Calculated properties

We ran PBE on W2MoN3 (space group P-6m2) and found that its density of states within about 0.4 eV of the Fermi level is 0.532 states/eV per atom. When NbWS<sub>4</sub> (space group Cm) is calculated with PBE+rVV10L, the density of states within about 0.2 eV of the Fermi level is 0.447 states/eV per atom. We ran PBE on Zr<sub>4</sub>PtPd<sub>3</sub>Ge<sub>4</sub> (space group Pm) and found that its volume is 17 Å³/atom. We ran r2SCAN+SOC on orthorhombic WP<sub>2</sub> and found that its density of states within about 0.4 eV of the Fermi level is 0.163 states/eV per atom. We ran PBE on the CoNiSi<sub>4</sub> (11-20) surface (space group R-3m) (5.7 Å thick film) and found that its density of states within about 0.2 eV of the Fermi level is 0.580 states/eV per atom. When AlAs is calculated with GW (G₀W₀@PBE), the calculated band gap is 2.0 eV. Experiment gives it a band gap of 2.2 eV (0 K). We ran PBE on the AlN (10-10) surface (13.6 Å thick film) and found that its mean distance to the nearest neighbour is 1.864 Å, its distance between the film's outermost nuclei is 11.69 Å and its shortest distance between two atoms is 1.779 Å. We ran r2SCAN on Ti<sub>6</sub>InSn (space group P-6m2) and found that its density of states within about 0.4 eV of the Fermi level is 1.013 states/eV per atom. We ran LDA on a sheet of 2H-SnS2 (space group P-3m1) (2 layers) and found that its cleavage energy is 0.2 J/m2. We ran PBE on the (100) surface of Ga4AlAs5 (space group I-4) (13.5 Å film) and found that its electron affinity is 3.5 eV. When a sheet of rhombohedral Sb2Se3 (space group R-3m) (3 layers) is calculated with r2SCAN+rVV10, the ionization energy is 5.2 eV. In experiments on Sb2Se3 (orthorhombic, Pbnm setting, Pnma), the ionisation energy is 5.13 eV ((100) face, XPS valence band edge and secondary electron cut-off). When a sheet of ordered InSe<sub>0.5</sub>S<sub>0.5</sub> (space group R3m) (thickness of 3 layers) is calculated with PBE0@PBE (remark: doubtful), the electron affinity is 4.1 eV. When an In-for-Zn substitution (site 4 of 4) in MgZn<sub>2</sub>O<sub>3</sub> (space group P3m1) (substitution level 1/12) is calculated with PBEsol, the calculated widest gap near the Fermi level is 0.678 eV and the calculated gap between filled and empty levels is 0.000 eV. In experiments on MgZn2O3 (alloy, P63mc), the band gap is 3.99 eV (film, optical transmission). We ran LDA on a sheet of MnBi<sub>2</sub>Se<sub>2</sub>Te<sub>2</sub> (space group R-3m) (1 layer thick) and found that its calculated band gap is 0.8 eV. When a sheet of Bi<sub>3</sub>Sb<sub>2</sub>AsSe<sub>3</sub>Te<sub>6</sub> is calculated with HSEsol (remark: doubtful), the ionization energy is 5.9 eV. We ran HSE03 on Na<sub>3</sub>InCo<sub>2</sub>O<sub>6</sub> (space group C2/m) and found that its calculated band gap is 3.7 eV. When NbW3Se8 (space group Pm) is calculated with GFN1-xTB (tight binding) (remark: doubtful: it relaxed to a cell whose proportions differ from the given one's by over 8%), the calculated band gap is 0.0 eV. We ran LDA on the (100) surface of LaScAl2O6 (space group Imm2) (5.3 Å film) (remark: doubtful: the cells may differ in a second way, such as a distortion that only some of them made, so their differences needn't come from the stated change) and found that its electron affinity is 2.2 eV. When Sn<sub>3</sub>Ge<sub>4</sub>C<sub>3</sub> (space group Cm) is calculated with PBE, the volume is 19 Å³/atom. We ran PBE on the RhAuPb<sub>4</sub> (100) surface (space group I422) (7.1 Å thick film) and found that its density of states within about 0.2 eV of the Fermi level is 0.546 states/eV per atom. When the ordered GaP<sub>0.5</sub>As<sub>0.5</sub> (11-20) surface (space group P3m1) (5.9 Å thick film) is calculated with PBEsol, the ionization energy is 5.5 eV. When a Cu-for-Cd substitution (site 2 of 2) in MgCd<sub>2</sub>HgTe<sub>4</sub> (space group Cm) (25% Cu doping) is calculated with PBEsol, the calculated widest gap near the Fermi level is 0.488 eV and the calculated gap between filled and empty levels is 0.000 eV. When Pb<sub>3</sub>Sn<sub>2</sub>GeP<sub>6</sub> (space group P31m) is calculated with PBE+D3(BJ), the volume is 29 Å³/atom. We ran HSE06@PBE on Cd<sub>6</sub>SSe<sub>5</sub> (space group Cm) and found that its calculated widest gap near the Fermi level is 1.304 eV and its calculated gap between filled and empty levels is 1.304 eV.